Task: estimate the HSE06+D3 result for InSeCl (P3m1).
Answer: density 4.673 g/cm³, mean distance to the nearest neighbour 2.671 Å, lattice constant a 3.906 Å, lattice constant c 6.167 Å and mean distance from the Cl site to its 3 nearest neighbours 2.792 Å
When InSeCl (CdCl2 type, R-3m) is measured, the density is 4.52 g/cm³ (experimental density, not X-ray).

Q: What does PBEsol+DMFT give for MnFeSn (Pnma) (-2.4% biaxial strain in the (001) plane)?
A: The computed band gap is 0.00 eV.

Task: estimate the DFT (PBEsol) result for IrPt (I4₁/amd) (on the lattice of IrCo).
Answer: computed band gap 0.00 eV

Task: estimate the DFT (r2SCAN) result for ordered Mg₀.₂₅Zn₀.₇₅Se (Cc).
Answer: hole mass (harmonic mean over directions) 0.369 m_e and energy relative to the Cm order with 42% unlike pairs -1.218 meV/atom

Task: estimate the DFT (r2SCAN) result for Fe5Ni6Ga (C2/m).
Answer: mean distance from the Ga site to its 12 nearest neighbours 2.530 Å

Q: What does DFT (PBEsol) give for Gd₆TaO₁₂ (R3̄)?
A: The density of states within about 0.4 eV of the Fermi level is 0.260 states/eV per atom, the spin polarisation near the Fermi level is 94.36 % and the largest spin moment on one atom is 6.738 μB.

Task: estimate the DFT (PBEsol) result for CsCuBr₃ (I4/mmm).
Answer: volume 29.1 Å³/atom
Experimentally, CsCuBr3 (C2221) has a volume of 30.98 Å³/atom (diffraction).

Q: What does DFT (PBEsol) give for NaSrSb (P63/mmc) (+1% uniaxial strain along [1-100])?
A: The volume is 30.9 Å³/atom.

Task: estimate the TM result for InPbSb (P6₃mc).
Answer: volume 30.1 Å³/atom

Q: What does r2SCAN+D3(BJ) give for C₅H₅F₃Zr (P2₁/m) (at 1.5 GPa)?
A: The volume is 10.3 Å³/atom.

Task: estimate the DFT (LDA) result for Ni₂Co₃Cu₃Al₂ (Pm) (remark: doubtful: it includes the strain energy of another functional's geometry).
Answer: formation energy 0.08 eV/atom

Task: estimate the optB88-vdW result for Al₂Se₃S₂ (Cm) (+2% uniaxial strain along [010]).
Answer: hole mass (harmonic mean over directions) 2.846 m_e

Task: estimate the DFT (r2SCAN) result for SrCuSeF (P4/nmm).
Answer: onset of strong absorption (10 per μm) 3.008 eV, reflectance at 589 nm 20.31 %, refractive index at 589 nm 2.637, extinction coefficient at 589 nm 0.096, refractive index at 193 nm 2.784 and extinction coefficient at 193 nm 1.063

Q: What does DFT (r2SCAN) give for Zr₂IrCo (R3̄m)?
A: The elastic constant C33 is 258.6 GPa, the elastic constant C44 is 58.40 GPa, the highest zone-centre vibration of the computed cell is 214.8 cm⁻¹, the largest spin moment on one atom is 1.653 μB, the Poisson's ratio (Hill average) is 0.339 and the longitudinal speed of sound in a polycrystal is 4.918 km/s.

Q: What does DFT (r2SCAN) give for Ru6Cd5P (Immm)?
A: The lattice constant a is 4.407 Å, the lattice constant b is 6.622 Å, the lattice constant c is 13.19 Å, the density is 10.35 g/cm³, the mean distance to the nearest neighbour is 2.538 Å and the shortest distance from Cd to its first shell of neighbours is 2.665 Å.

Q: What does DFT (PBEsol) give for ordered ZrCo₂Mg₀.₅Zn₀.₅ (Amm2)?
A: The density is 7.713 g/cm³, the mean distance to the nearest neighbour is 2.546 Å, the lattice constant a is 4.310 Å, the lattice constant b is 5.926 Å, the lattice constant c is 8.561 Å and the mean distance from the Zr site to its 14 nearest neighbours is 2.796 Å.